DFT results

Within DFT (PBEsol), tetragonal CsCd4Bi3 in #123 is found to have a bulk modulus B of 26 GPa.
Pd4Cu3 in R3 was studied in rMS-RPBEl, where its N(E) within ~0.2 eV of EF equals 0.885 states/eV per atom.
rhombohedral ordered Mg0.5Cd0.5Se in #160 was studied in PET-OMAD-S+D3(BJ) (machine-learned potential), where its ΔE (vs. P-4m2 phase) equals 0.29 meV atom⁻¹.
monoclinic AuGeAs2 in #12 (at 10 GPa) was studied in HSE06 hybrid DFT, where its computed band gap Eg equals 0.00 eV.
rhombohedral ordered Cd0.2Zn0.8Se0.2Te0.8 in #160 (+2.4% biaxial strain in the (10-10) plane) was studied in PET-MAD-S 1.6 (machine-learned potential) (remark: without LO-TO splitting), where its highest phonon wavenumber at q = 0 (without LO–TO splitting) equals 211 cm⁻¹.
Within DFT (PBEsol), tetragonal ZrNi2Cu in #123 is found to have a C13 of 110.6 GPa, a C33 of 316.9 GPa, a C44 of 63.86 GPa, a direction-averaged Drude plasma frequency of 4.196 eV, an in-plane Drude plasma frequency of 4.642 eV and a Drude plasma energy ħω_p along the c axis of 3.115 eV.
Within HSE06 hybrid DFT, orthorhombic Ca2SnSe4 in #55 is found to have a ρ_calc of 4.655 g/cm³, a mean nearest-neighbour distance of 2.757 angstrom, an a of 7.449 angstrom, a lattice parameter b of 11.89 angstrom, a lattice constant c of 4.146 angstrom and an average distance between Se and its 5 nearest neighbours of 2.947 angstrom.
Within DFT (PBEsol), gamma-TaNO (-4.5% uniaxial strain along [001]) (remark: without LO-TO splitting) is found to have a highest phonon wavenumber at q = 0 (without LO–TO splitting) of 956 cm⁻¹. When unstrained TaNO (P21/c) is measured, the highest zone-centre phonon is 835 cm⁻¹ (powder, Raman at ambient conditions).
monoclinic ordered La3N2Se0.5S0.5 in #12 was studied in MACE-MPA-0 (machine-learned potential), where its bulk modulus B equals 94 GPa.
Within r2SCAN+rVV10, trigonal CdPbSSe in #156 is found to have a computed band gap Eg of 1.08 eV.
orthorhombic Ta2NbWRu2 in #65 was studied in DFT (PBEsol), where its bulk modulus B equals 267 GPa.
Within SevenNet-l3i5 (machine-learned potential), orthorhombic CaMnAgGe2 in #22 is found to have a mean atomic volume of 19.9 A^3/atom.
orthorhombic In2Ga4AlN7 in #44 was studied in r2SCAN meta-GGA (remark: without LO-TO splitting), where its highest phonon wavenumber at q = 0 (without LO–TO splitting) equals 746 cm⁻¹.
Within PET-OMat-S (machine-learned potential), orthorhombic WMoIrCo in #47 (+2.4% biaxial strain in the (001) plane, other dimensions held) is found to have a total energy per atom referenced to zero strain of 28.94 meV atom⁻¹ and a mean biaxial stress (tension positive) of 13.05 GPa.
cubic caesium cadmium chloride (+4.5% biaxial strain in the (001) plane) was studied in BLYP, where its mean atomic volume equals 34.0 A^3/atom. In experiments on unstrained CsCdCl3 (Pm-3m), the volume is 28.12 Å³/atom (diffraction).
Within MACE-MPA-0 (machine-learned potential), tetragonal La6MnZnN2 in #139 (-1.2% biaxial strain in the (110) plane) (remark: without LO-TO splitting) is found to have a highest phonon wavenumber at q = 0 (without LO–TO splitting) of 300 cm⁻¹.
Within MACE-MPA-0 (machine-learned potential), trigonal YbCd2Sb2 in #164 is found to have a lowest zone-center optical phonon frequency (negative if imaginary) of 44.57 cm⁻¹.
Within DFT-LDA, orthorhombic ordered Ga0.6Al0.4As0.8Sb0.2 in #44 (remark: doubtful: it includes the strain energy of another functional's geometry) is found to have a formation energy of -0.30 eV per atom.
Within r2SCAN meta-GGA, ScYN2 in P-3m1 is found to have a Debye temperature from elastic constants of 727.5 K.
rhombohedral Ta2PtAg3 in #166 was studied in AM05 (remark: doubtful: it includes the strain energy of another functional's geometry), where its formation energy equals 0.40 eV per atom.
Within r2SCAN meta-GGA, monoclinic Pd2Cl5F3 in #8 (-3.6% biaxial strain in the (001) plane) is found to have a total energy per atom referenced to zero strain of 12.44 meV atom⁻¹ and a mean biaxial stress (tension positive) of -2.985 GPa.
Within PBEsol+DMFT, lithium niobate-type magnesium metatitanate (-1% uniaxial strain along [0001]) is found to have a maximum long-time d-shell magnetic moment in the paramagnetic phase of 0.031 μ_B and a largest unscreened (instantaneous) d-shell local moment of 1.169 μ_B.
Within PET-OMat-S (machine-learned potential), Mn3Pt2 in P4/mmm (remark: not the ground state) is found to have a bulk modulus B of 152 GPa.
Within optB86b-vdW, tetragonal PtAgCu2 in #99 (on the lattice of NiAgCu2) is found to have a N(E) within ~0.2 eV of EF of 0.336 states/eV per atom and a ⟨vF⟩ of 8.182 10⁵ m/s.
Within r2SCAN meta-GGA, MgZnO2 in C2/m (-1% uniaxial strain along [010]) is found to have a maximum first-shell bond length around magnesium of 2.121 angstrom and an average transverse strain of 0.249 %.
Within PET-OMAD-S (machine-learned potential), orthorhombic CaB2C2 in #58 is found to have a lowest zone-center optical phonon frequency (negative if imaginary) of 123.5 cm⁻¹.
Within PET-OMat-S (machine-learned potential), LaAgZnGa2 in I-4m2 is found to have a Hill-averaged shear modulus GH of 35.53 GPa, an isotropic Young's modulus in the Voigt–Reuss–Hill (VRH) scheme of 91.26 GPa, a C11 of 115.6 GPa, a C12 of 37.05 GPa, a C13 of 57.09 GPa and a C33 of 101.1 GPa.
Within DFT (PBEsol), rhombohedral ordered Mg0.6Zn0.4Se in #166 is found to have a mean atomic volume of 19.5 A^3/atom.
rhombohedral Li3TaSSe3 in #160 was studied in DFT (PBEsol), where its computed direct gap Eg,dir equals 3.007 eV.
MgZrIrIn in F-43m was studied in TM, where its CBM effective mass equals 1.06 mₑ.
rhombohedral W3Ta in #166 (on the lattice of W3Fe) was studied in DFT (PBEsol), where its computed band gap Eg equals 0.00 eV.
HgSbP in Cm (+0.8% uniaxial strain along [010]) was studied in HSE06+D3(BJ), where its computed band gap Eg equals 0.00 eV.